DFT results

[DFT-PBEsol] dicopper oxide [Pn-3m] (remark: without LO-TO splitting): top optical phonon = 665 cm-1; vs measured: highest zone-centre phonon = 605 cm⁻¹ (cuprite, single crystal, infrared reflectance with Kramers-Kronig transformation)